First-principles data

formula; symmetry; system; functional; remark; result; experimental value
zinc-blende AlAs; F-43m; +2.25% uniaxial strain along [111], other dimensions held; LAK; -; "energy relative to the unstrained cell 5.569 meV/atom; uniaxial stress, positive in tension 3.336 GPa"; -
AuCu3-type YIn3; Pm-3m; at the lattice parameters of YSn3; DFT-PBE; -; mean Fermi velocity 6.824 10⁵ m/s; -
fluorite-type mercury(II) fluoride; -; -0.8% [111] uniaxial strain; PBE+D3(BJ); -; "energy relative to the unstrained cell 0.082 meV/atom; uniaxial stress, positive in tension -0.179 GPa"; -
CuAu-ordered Ga0.5Al0.5N; -; +2.4% (001) biaxial strain; DFT-PBEsol; -; volume 11.1 Å³ per atom; -
Li2GeN2; I4/mmm; -; DFT-PBEsol; -; formation energy -0.17 eV per atom; -
tetragonal yttrium dicarbide; -; -2% [001] uniaxial strain; PET-OMat-S (machine-learned potential); -; volume 13.7 Å³ per atom; unstrained YC2 (I4/mmm): volume = 13.95 Å³/atom (diffraction)
CdZnSe2; P-4m2; -3% uniaxial strain along [001], other dimensions held; DFT-PBEsol; -; "mean distance to the nearest neighbour 2.475 Å; shortest distance from Zn to its first shell of neighbours 2.435 Å; longest distance from Zn to its first shell of neighbours 2.435 Å"; -
LiI; Fm-3m; -; DFT-PBEsol; -; highest zone-centre vibration of the computed cell 317.6 cm⁻¹; -
aluminum antimonide; -; -; GW (G₀W₀@PBE); -; calculated band gap 1.75 eV; band gap = 1.68 eV (27 K)
MoP; P-6m2; at 4 GPa; DFT-PBEsol; -; volume 13.9 Å³ per atom; MoP (P-6m2) at ambient pressure: volume = 14.35 Å³/atom (diffraction)
magnesium germanium nitride; P3m1; -1.5% (0001) biaxial strain; PBE+D3; -; "energy relative to the unstrained cell 5.640 meV/atom; mean in-plane stress, positive in tension -4.956 GPa"; -
layered LiRhO2; -; -; DFT-PBEsol; -; calculated band gap 1.36 eV; -
In2GaAs3; I-4m2; -; hybrid DFT (HSE06); -; calculated smallest direct gap 0.626 eV; -
B2 TaW; -; m/n superlattice, m = 1, n = 1; DFT (r2SCAN); -; "density of states within about 0.4 eV of the Fermi level 0.675 states/eV per atom; Drude plasma energy (mean over directions) 8.086 eV; resistivity times mean free path, ρλ (mean over directions) 6.138 10⁻¹⁶ Ω m²"; -
omega-titanium; -; -; DFT-PBE; -; "density of states within about 0.2 eV of the Fermi level 0.991 states/eV per atom; mean Fermi velocity 2.140 10⁵ m/s; Drude plasma energy (mean over directions) 2.917 eV; Drude plasma energy (in the basal plane) 2.888 eV; Drude plasma energy (along c) 2.976 eV; resistivity times mean free path, ρλ (mean over directions) 16.38 10⁻¹⁶ Ω m²"; Ti (P63/mmc): plasma energy = 2.52 eV (Drude fit by eye to infrared optical constants)
LiBPbO4; I-4; on the lattice of LiBGeO4; DFT-PBEsol; -; "mean distance to the nearest neighbour 1.586 Å; mean distance from the Pb site to its 4 nearest neighbours 2.044 Å"; -
Hf2Au; I4/mmm; -; DFT-PBEsol; -; "lattice constant a 3.209 Å; lattice constant c 11.55 Å; density 15.46 g/cm³; mean distance to the nearest neighbour 2.942 Å"; a = 3.231, c = 11.606 Å (diffraction)
RuIr; P4/mmm; -; PW91; -; "density of states within about 0.2 eV of the Fermi level 0.887 states/eV per atom; mean Fermi velocity 6.981 10⁵ m/s; Drude plasma energy (mean over directions) 10.05 eV; Drude plasma energy (in the basal plane) 10.12 eV; Drude plasma energy (along c) 9.933 eV; resistivity times mean free path, ρλ (mean over directions) 3.904 10⁻¹⁶ Ω m²"; -
CaMg2Sb2; P-3m1; -1% (0001) biaxial strain; DFT-PBEsol; -; calculated smallest direct gap 1.578 eV; -
ordered CdTe0.75Se0.25; Cm; -; DFT-PBEsol; -; "shear modulus (Hill average) 13.65 GPa; Young's modulus (Hill average) 37.07 GPa; highest zone-centre vibration of the computed cell 169.5 cm⁻¹; energy of mixing from CdSe and CdTe in the P63mc structure 11.08 meV/atom; Poisson's ratio (Hill average) 0.357; longitudinal speed of sound in a polycrystal 3.261 km/s"; -
CsCl-type CaPd; -; -; DFT-PBEsol; -; "Poisson's ratio (Hill average) 0.351; longitudinal speed of sound in a polycrystal 3.966 km/s; transverse speed of sound in a polycrystal 1.898 km/s; elastic Debye temperature 231.1 K"; -
NaN3; R-3m; -0.8% biaxial strain in the (0001) plane; DFT-PBEsol; without LO-TO splitting; highest zone-center phonon 2256 cm⁻¹; -
alpha-tin; -; +3% (001) biaxial strain; GFN1-xTB (tight binding); -; volume 35.0 Å³ per atom; unstrained Sn (Fd-3m): volume = 34.19 Å³/atom (diffraction)
ordered Zr0.5Ti0.5Ge; R-3m; -; DFT-PBEsol; -; "density 6.454 g/cm³; mean distance to the nearest neighbour 2.607 Å; lattice constant a 3.777 Å; lattice constant c 17.76 Å; mean distance from the Ti site to its 6 nearest neighbours 2.576 Å"; -
gallium(III) nitride; -; -3% [0001] uniaxial strain; DFT-PBEsol; -; "lattice constant a 3.204 Å; lattice constant c 5.030 Å; density 6.219 g/cm³; mean distance to the nearest neighbour 1.930 Å; shortest distance from N to its first shell of neighbours 1.930 Å; longest distance from N to its first shell of neighbours 1.940 Å"; "unstrained GaN (P63mc): a = 3.19 Å (300 K); unstrained GaN (wurtzite, P63mc): density = 6.1 g/cm³ (300 K)"
CuAl; P63/mmc; -; DFT-PBEsol; -; elastic Debye temperature 401.9 K; -
MgCdGe2O6; R3; -; PET-OMAD-S (machine-learned potential); -; "shear modulus (Hill average) 73.27 GPa; Young's modulus (Hill average) 191.3 GPa; highest zone-centre vibration of the computed cell 675.1 cm⁻¹; energy of mixing from CdGeO3 and MgGeO3 in the R-3 structure 12.35 meV/atom; Poisson's ratio (Hill average) 0.305; longitudinal speed of sound in a polycrystal 6.625 km/s"; -
YSeH; P-6m2; +0.8% uniaxial strain along [11-20]; GW (G₀W₀@PBE); -; calculated smallest direct gap 2.929 eV; -
InGa2P2As; P3m1; -; PET-OMat-S (machine-learned potential); -; bulk modulus 63 GPa; -
Pt2Si; I4/mmm; -1% biaxial strain in the (001) plane; DFT-PBEsol; -; "lattice constant a 3.890 Å; lattice constant c 6.014 Å; density 15.26 g/cm³; mean distance to the nearest neighbour 2.458 Å; shortest distance from Si to its first shell of neighbours 2.458 Å; longest distance from Si to its first shell of neighbours 2.458 Å"; "unstrained Pt2Si (tetragonal, I4/mmm): a = 3.933, c = 5.91 Å; unstrained Pt2Si (α, ZrH2 type, I4/mmm): density = 15.196 g/cm³ (at 34 at.% Si, X-ray density)"
In; I4/mmm; -; DFT-PBE; -; "resistivity times mean free path, ρλ (in the basal plane) 6.646 10⁻¹⁶ Ω m²; resistivity times mean free path, ρλ (along c) 7.491 10⁻¹⁶ Ω m²"; -
boron subphosphide; R-3m; +1.2% (0001) biaxial strain; DFT-PBEsol; -; "hole mass (harmonic mean over directions) 0.710 m_e; energy relative to the unstrained cell 3.595 meV/atom; mean in-plane stress, positive in tension 6.254 GPa"; -